DFT results

- Sr₂CuTlO₅ [P4/mmm, no. 123], in the Ba₂CuTlO₅ lattice: PBE mean distance to the closest neighbouring atom 2.257 Å, average nearest-neighbor distance at the 9-coordinate Sr site 2.818 Å
- Ca₂AuAlO₄ [P4/mmm, no. 123]: MACE-MPA-0 (machine-learned potential) V/N 13.0 Å³/atom
- AgAlTe₂ [Amm2, no. 38], under 2 GPa: PBE+D3(BJ) cell length a 3.876 Å, lattice parameter b 3.845 Å, lattice parameter c 13.30 Å, calculated density 6.537 g cm⁻³, mean distance to the closest neighbouring atom 2.753 Å, d_min(Ag–first shell) 2.802 Å
- NaLi₃H₈N₄ [C2, no. 5]: PBEsol V/N 8.8 Å³/atom
- ordered In₀.₂Ga₀.₈N [I-4, no. 82]: MACE-MPA-0 (machine-learned potential) (remark: without LO-TO splitting) maximum zone-center phonon frequency (no LO-TO splitting) 632 cm^-1
- Rb₂S₃ [Cmc2₁, no. 36]: rSCAN calculated lowest direct band-gap energy E_dir 1.590 eV
- CdZnO2 [Pmc21], +0.75% biaxial strain in the (010) plane: PBEsol lowest optical-branch frequency at the BZ center (negative for an imaginary mode) 55.22 cm^-1
- Ge₃N₄ [I-43d, no. 220]: PBE G_VRH 100.2 GPa, VRH-averaged elastic modulus E 253.4 GPa, C11 255.4 GPa, C12 140.7 GPa, C44 145.7 GPa; vs expt.: Ge3N4 (Fd-3m): shear modulus = 188 GPa (laser ultrasonics)
- BiSbS₃, isolated sheet: PBE cell length a 3.992 Å, mean distance to the closest neighbouring atom 2.758 Å, vertical distance between the top and bottom atoms 6.581 Å, d_min(Sb–first shell) 2.693 Å, distance from Sb to its farthest first-shell neighbor 2.924 Å
- PbHfO₂S [P4/mmm, no. 123]: LDA V/N 16.5 Å³/atom
- Y₂Sc₃Al₂N₇ [R3m, no. 160], (0001) plane strained biaxially by +1%: PET-MAD-S 1.6+D3(BJ) (machine-learned potential) E_strained − E_unstrained 3.301 meV atom⁻¹, mean in-plane stress σ_∥ (positive = tensile) 4.591 GPa
- LiNbO₃ [C2/m, no. 12], (010) plane strained biaxially by -0.75%: PBE V/N 12.5 Å³/atom; vs expt.: unstrained LiNbO3 (R3c): volume = 10.62 Å³/atom (293 K, diffraction)